Compound	Symmetry	System	experimental value	Method	Remark	Result
tetragonal Pt1 Rh1 Ru2	I4/mmm	-	-	WC+SOC	-	density of electronic states g(E) within roughly 0.2 eV on either side of the Fermi level 1.207 states/eV per atom; avg. Fermi velocity v_F 4.593 10⁵ m/s
VWN2	Imm2	-	-	DFT (PBE)	-	density of electronic states g(E) within roughly 0.2 eV on either side of the Fermi level 0.520 states/eV per atom; avg. Fermi velocity v_F 3.876 10⁵ m/s
WC-type NbN	P-6m2	+1% uniaxial strain along [11-20]	NbN (Fm-3m): plasma energy = 7.17 eV (film, 295 K, Drude-Lorentz fit to published optical spectra)	DFT (LDA)	-	density of electronic states g(E) within roughly 0.2 eV on either side of the Fermi level 0.125 states/eV per atom; intraband plasma frequency ω_p (isotropic average) 1.787 eV; ⟨ρλ⟩ (orientational average) 51.88 10⁻¹⁶ Ω m²; strain energy E_s 1.734 meV atom⁻¹; applied uniaxial stress (σ > 0 for tension) 5.356 GPa
rock-salt ScSe	Fm-3m	-0.75% uniaxial strain along [110]	-	DFT (PBE)	-	density of electronic states g(E) within roughly 0.2 eV on either side of the Fermi level 0.638 states/eV per atom; avg. Fermi velocity v_F 6.268 10⁵ m/s; intraband plasma frequency ω_p (isotropic average) 5.835 eV; ⟨ρλ⟩ (orientational average) 9.646 10⁻¹⁶ Ω m²; strain energy E_s 0.289 meV atom⁻¹; applied uniaxial stress (σ > 0 for tension) -0.562 GPa
tetragonal Ag2 Al1 Cu1	I-4m2	-	-	AM05	-	density of electronic states g(E) within roughly 0.2 eV on either side of the Fermi level 0.300 states/eV per atom; avg. Fermi velocity v_F 10.10 10⁵ m/s
hexagonal Au2 Pd1 Sn1	P-6m2	-	-	DFT (LDA)	-	density of electronic states g(E) within roughly 0.2 eV on either side of the Fermi level 0.471 states/eV per atom; avg. Fermi velocity v_F 6.956 10⁵ m/s
tetragonal Ge1 Pd1 Si1	P4/nmm	-	-	DFT (r2SCAN)	-	density of electronic states g(E) within roughly 0.2 eV on either side of the Fermi level 0.455 states/eV per atom; intraband plasma frequency ω_p (isotropic average) 7.985 eV; ω_p (basal plane) 7.835 eV; ħω_p,c 8.275 eV; ⟨ρλ⟩ (orientational average) 7.755 10⁻¹⁶ Ω m²; (ρλ)_ab 8.031 10⁻¹⁶ Ω m²
tetragonal Al1 Cu1 Ti1	I4mm	-	-	DFT (r2SCAN)	-	density of electronic states g(E) within roughly 0.2 eV on either side of the Fermi level 0.655 states/eV per atom; avg. Fermi velocity v_F 3.266 10⁵ m/s
trigonal Al2 Ca1 Si2	P-3m1	on the lattice of SrAl2Si2	-	PBE+SOC	-	density of electronic states g(E) within roughly 0.2 eV on either side of the Fermi level 0.113 states/eV per atom
A15 V3Si	-	on the lattice of V3Ge	-	DFT (LDA)	-	density of electronic states g(E) within roughly 0.2 eV on either side of the Fermi level 1.550 states/eV per atom
L12 LaPd3	-	-3.6% biaxial strain in the (001) plane, other dimensions held	-	DFT (r2SCAN)	doubtful	density of electronic states g(E) within roughly 0.2 eV on either side of the Fermi level 0.215 states/eV per atom
bcc Na	-	at 4 GPa	Na (bcc, Im-3m) at ambient pressure: plasma energy = 5.71 eV (optical)	LDA (VWN)	-	density of electronic states g(E) within roughly 0.2 eV on either side of the Fermi level 0.387 states/eV per atom; avg. Fermi velocity v_F 11.44 10⁵ m/s; intraband plasma frequency ω_p (isotropic average) 6.926 eV; ⟨ρλ⟩ (orientational average) 11.40 10⁻¹⁶ Ω m²